With PBE, we obtain for Cs2GeF6 (Fm-3m) a volume of 21.5 Å³/atom. Experiment gives it a volume of 20.18 Å³/atom (diffraction). Calculations on Sr2TiNbO6 (No. 123) with PBE yield a volume of 13.0 Å³/atom. Calculations on PbSiC2 (P3m1) with LDA yield a volume of 13.3 Å³/atom. With vdW-DF, we obtain for WS2 (R3m) (at 3 GPa) a volume of 18.4 Å³/atom. Measurements on WS2 (R3m) at ambient pressure find a volume of 17.74 Å³/atom (diffraction). With MACE-MPA-0 (machine-learned potential), we obtain for Ti4CN3 (No. 12) (ε_biax = +0.75% in the (001) plane) a volume of 9.7 Å³/atom. With PET-MAD-S 1.6 (machine-learned potential), we obtain for ordered Sc0.5In0.5N (No. 123) a volume of 12.0 Å³/atom. Calculations on In2Ga5As7 (No. 160) (ε_biax = +1% in the (0001) plane) with GFN1-xTB (tight binding) yield a volume of 24.8 Å³/atom. With r2SCAN, we obtain for CdIn2GeO6 (No. 187) a volume of 13.1 Å³/atom. Calculations on orthorhombic perovskite barium metaplumbate (uniaxial [100] strain of -0.5%) with r2SCAN yield a volume of 15.8 Å³/atom. In the lab, unstrained BaPbO3 (Imma) shows a volume of 15.44 Å³/atom (diffraction). With PBE+D3(BJ), we obtain for ordered WS1.75Se0.25 (No. 156) (pressurized to 1 GPa) a volume of 17.4 Å³/atom. With PBE+D3(BJ), we obtain for AuInH4 (Cmmm) a volume of 11.7 Å³/atom. Calculations on alpha-silicon nitride (ε_biax = -0.8% in the (0001) plane) with PBEsol yield a volume of 10.4 Å³/atom. As measured, unstrained Si3N4 (P31c) has a volume of 10.49 Å³/atom (diffraction). With PBEsol, we obtain for Co4GaGe3 (R3) a volume of 11.9 Å³/atom. Calculations on Pt3ZnO6 (No. 65) (uniaxial [100] strain of +0.5%) with PBEsol yield a volume of 11.2 Å³/atom. With PBE, we obtain for Ti2Nb3MoN6 (No. 8) a volume of 10.3 Å³/atom. Calculations on ZrTaC2 (No. 166) with PBE yield a volume of 12.0 Å³/atom.